DFT results

formula & symmetry & case & experiment & theory & remark & result \\
\hline
Sb2S3 & P21/m & sheet, 1 layer & - & DFT (LDA) & - & electron affinity χ 4.18 eV \\
At1 Bi2 Lu1 O4 & P4/mmm & lead at the bismuth position (Pb_Bi), substituted fraction x = 1/8 & - & hybrid DFT (HSE06) & - & computed widest band gap in the vicinity of the Fermi level 1.423 eV; computed energy of the lowest unoccupied state relative to the highest occupied state 0.000 eV \\
Ni1 Pd3 Se8 & C2/m & sulfur at the selenium position (S_Se) (site 2 of 3), substituted fraction x = 1/24 & - & rVV10 & - & ΔE_sub -0.06 eV \\
(010) Cd1 Mg1 S1 Se1 surface & Pm & slab thickness = 6.2 Å & - & DFT (r2SCAN) & - & surface formation energy 0.53 J/m2 \\
Ni5 Sc1 & P6/mmm & aluminum at the nickel position (Al_Ni) (6-fold site), with 10% aluminum & - & DFT (r2SCAN) & - & length of lattice vector a 4.772 angstrom; unit-cell parameter c 3.894 angstrom; doped-site bond distance d_avg, averaged over the 6 nearest neighbours 2.393 angstrom; ΔV_atom/V_atom 2.343 % \\
Al3 Cu4 & R3m & zinc at the aluminum position (Zn_Al) (site 3 of 3), with 16.7% zinc & - & DFT-PBEsol & - & electronic density of states near the Fermi level (within about 0.4 eV) 0.284 states/eV per atom \\
MgAl2O4 & Cmcm & - & - & DD-r2SCANH & - & computed widest band gap in the vicinity of the Fermi level 9.208 eV; computed energy of the lowest unoccupied state relative to the highest occupied state 9.208 eV \\
S2 Se1 Te1 Zn4 & I4̄ & neutral interstitial lithium (Liᵢ), 32-atom supercell, elemental reference states & - & optB88-vdW & doubtful: it includes the strain energy of another functional's geometry & defect formation enthalpy ΔHf 0.81 eV \\
As1 Ta1 & I4₁md & antimony at the tantalum position (Sb_Ta), substituted fraction x = 1/18 & - & r2SCAN+D3(BJ)-ATM+SOC & doubtful: it includes the strain energy of another functional's geometry & ΔE_sub 4.61 eV \\
(100) Ga1 Ru1 V1 surface & I4mm & slab thickness = 10.5 Å & - & DFT-PBEsol & - & surface formation energy 2.63 J/m2 \\
MgTaNi2 & P4/mmm & - & - & r2SCAN+rVV10 & - & computed band gap 0.00 eV \\
Mg2ScPd2 & P-3m1 & Ag substituting for Mg, 1 in 12 & - & r2SCAN+SOC & doubtful: it includes the strain energy of another functional's geometry & ΔE_sub 0.50 eV \\
ScTaFe4 & F-43m & - & ScTaFe4 (alloy, P63/mmc): ordered moment = 0.32 μB (for Fe, 1.5 K, neutron powder diffraction) & HISS & - & electronic density of states near the Fermi level (within about 0.4 eV) 0.282 states/eV per atom; spin polarization P close to the Fermi level 68.95 %; largest atomic spin magnetic moment 3.008 μB \\
Bi2 Ga1 Hf3 Zr3 & P6̄2m & - & - & hybrid DFT (HSE06) & - & cell volume per atom 22.3 Å³/atom \\
(001) In5 Ni1 Pd6 surface & Immm & slab thickness = 19.4 Å & - & hybrid DFT (HSE06) & - & electronic density of states near the Fermi level (within about 0.2 eV) 0.359 states/eV per atom \\
(112̄0) C1 Ga1 Hf2 surface & R3̄m & slab thickness = 6.5 Å & - & rev-vdW-DF2 & doubtful & electronic density of states near the Fermi level (within about 0.2 eV) 0.693 states/eV per atom \\
(010) Ba6 F1 O5 surface & C2/m & slab thickness = 17.4 Å & - & r2SCAN+D3(BJ) & - & vacuum work function 2.44 eV \\
Fe2 Pd1 Zr5 & I4/mcm & molybdenum at the iron position (Mo_Fe), substituted fraction x = 1/8 & - & DFT-PBEsol & - & ΔE_sub 0.98 eV \\
Pd9 Y1 Zr2 & P4/mmm & neutral antisite zirconium on the palladium sublattice (Zr_Pd) (site 1 of 4), periodic cell with 24 atoms & - & HISS & - & electronic density of states near the Fermi level (within about 0.4 eV) 0.295 states/eV per atom \\
Co1 Fe5 & P3̄m1 & zinc at the iron position (Zn_Fe) (site 2 of 5), with 10% zinc & - & WC & doubtful: the cells may be in different spin or electronic states, so their differences needn't come from the stated change & electronic density of states near the Fermi level (within about 0.4 eV) 1.460 states/eV per atom \\
1T-TaS₂ & - & copper at the tantalum position (Cu_Ta), substituted fraction x = 1/9 & - & r2SCAN+rVV10 & - & length of lattice vector a 3.399 angstrom; unit-cell parameter c 5.886 angstrom; ΔV_atom/V_atom 1.776 % \\
Zr4FeAg & - & (110) film, about 9 Å thick, with Ti for the outermost Zr & - & BEEF-vdW & - & electronic density of states near the Fermi level (within about 0.2 eV) 1.145 states/eV per atom \\
Nb1 Ti1 V4 & F4̄3m & neutral antisite vanadium on the titanium sublattice, periodic cell with 24 atoms & - & DFT-PBEsol & - & electronic density of states near the Fermi level (within about 0.4 eV) 1.535 states/eV per atom \\
(110) La1 Mg1 Si2 surface & I4₁/amd & slab thickness = 4.5 Å & - & DFT-PBEsol & - & surface formation energy 1.15 J/m2 \\
Ir8 Rh1 & - & thin film exposing the (100) face, ~8 Å thick ({110} of the parent cubic lattice), outermost Ir replaced by Co & - & DFT-PBEsol & - & magnetization M 0.80 μ_B/atom \\
Ca2AgCu2 & C2/c & (100) surface, 14.2 Å film & - & DFT-PBEsol & - & vacuum work function 2.78 eV \\
(100) Ag3 Co1 Cu2 surface & C2/m & slab thickness = 4.1 Å & - & EAM (force field) & - & surface formation energy 1.32 J/m2 \\
(001) As1 Ni1 Zn1 surface & P4/nmm & slab thickness = 5.5 Å & - & DFT (r2SCAN) & - & electronic density of states near the Fermi level (within about 0.2 eV) 0.837 states/eV per atom \\
MnCoGe & P-62m & - & - & DFT (r2SCAN) & doubtful: it relaxed to a cell whose proportions differ from the given one's by over 8% & lowest ω_opt(Γ) (< 0 if imaginary) 93.10 cm-1 \\
(010) As4 Ga4 In1 P1 surface & Imm2 & slab thickness = 4.0 Å & - & PET-MAD-S 1.6 (machine-learned potential) & - & surface formation energy 0.54 J/m2 \\
Ga3 N6 Sc1 Y2 & C2 & - & - & BEEF-vdW & - & electron band mass 0.47 m₀ \\
(001) Ca1 Sr8 surface & I4/mmm & slab thickness = 11.8 Å & - & DFT (r2SCAN) & - & computed band gap 0.00 eV \\